Simulation summary

r²SCAN predicts that ScCu5Ga7 (Imm2, #44) has an average volume per atom of 14.3 Å³ per atom. r²SCAN predicts that K2PdU3O12 (R-3m) has an average volume per atom of 17.7 Å³ per atom. r²SCAN gives Ca2ZnGa3Al4 (P-4m2, #115) an average volume per atom of 19.7 Å³ per atom. r²SCAN predicts that Ba2Ag2Al3 (C2/m) has an average volume per atom of 28.9 Å³ per atom. r²SCAN gives Tb3Cu4Ge4 (Immm, #71) an average volume per atom of 17.5 Å³ per atom. As measured, it has a volume of 17.64 Å³/atom (diffraction). r²SCAN gives La6AgIn2 (P-62m, #189) an average volume per atom of 32.8 Å³ per atom. r²SCAN predicts that MgPd4Cu (C2/m, #12) has an average volume per atom of 14.5 Å³ per atom. r²SCAN gives BaCuF4 (I4/mcm, #140) an average volume per atom of 16.4 Å³ per atom. Experiment gives BaCuF4 (Cmc21) a volume of 14.46 Å³/atom (diffraction). r²SCAN predicts that ScHfNiPt (F-43m, #216) has an average volume per atom of 16.9 Å³ per atom. r²SCAN gives Ta2MnB2 (P4/mbm, #127) an average volume per atom of 11.2 Å³ per atom. r2SCAN+U gives BiNiPuO6 (P-31c) an average volume per atom of 13.6 Å³ per atom. r²SCAN gives Co3NiAlGe3 (R3) an average volume per atom of 12.0 Å³ per atom. r2SCAN+rVV10 gives La2AuAlTe5 (Cmc21, #36) an average volume per atom of 30.6 Å³ per atom. r²SCAN predicts that Pd7InSi2 (I4/mmm) has an average volume per atom of 15.5 Å³ per atom. r2SCAN+rVV10 predicts that C10H15N5O2 (P-1) has an average volume per atom of 8.5 Å³ per atom. r2SCAN+rVV10 gives CsAuSnSe3 (C2/m, #12) an average volume per atom of 33.2 Å³ per atom. r2SCAN+U+rVV10 predicts that NaMnSn2Cl8 (P2/m, #10) has an average volume per atom of 26.1 Å³ per atom. r²SCAN predicts that Ag5BiSe6 (C2/m) has an average volume per atom of 22.8 Å³ per atom. r²SCAN gives Mg3Au4Ga2 (C2/m, #12) an average volume per atom of 18.1 Å³ per atom. r²SCAN predicts that Zn4Ta2O9 (P-1, #2) has an average volume per atom of 11.6 Å³ per atom. r2SCAN+rVV10 predicts that CsCl-type CsBr (Pm-3m) has an average volume per atom of 38.7 Å³ per atom. r2SCAN+U gives LiMnTiF6 (P321) an average volume per atom of 11.6 Å³ per atom. r²SCAN gives Ag3PuI2F6 (C2/m, #12) an average volume per atom of 21.7 Å³ per atom. r²SCAN gives SrSn2Ge2 (P-3m1, #164) an average volume per atom of 28.1 Å³ per atom. r²SCAN predicts that SrAg2HfF8 (Pmmm, #47) has an average volume per atom of 14.5 Å³ per atom. r²SCAN gives W2FePt (I4/mmm, #139) an average volume per atom of 14.6 Å³ per atom. r²SCAN gives HfTi2NbN4 (P2/m, #10) an average volume per atom of 10.3 Å³ per atom. r²SCAN predicts that Y5RuAg2 (Pbam, #55) has an average volume per atom of 25.6 Å³ per atom. r2SCAN+rVV10 gives C26H28Cl2CuN4O8 (P-1, #2) an average volume per atom of 9.1 Å³ per atom. r2SCAN+rVV10 gives Y8Si3Te4S (R-3m, #166) an average volume per atom of 26.6 Å³ per atom. r2SCAN+U+rVV10 predicts that Cs5FeO4 (P21/c, #14) has an average volume per atom of 25.3 Å³ per atom. r2SCAN+U+rVV10 predicts that RbSrCrCl6 (P-31c) has an average volume per atom of 30.7 Å³ per atom.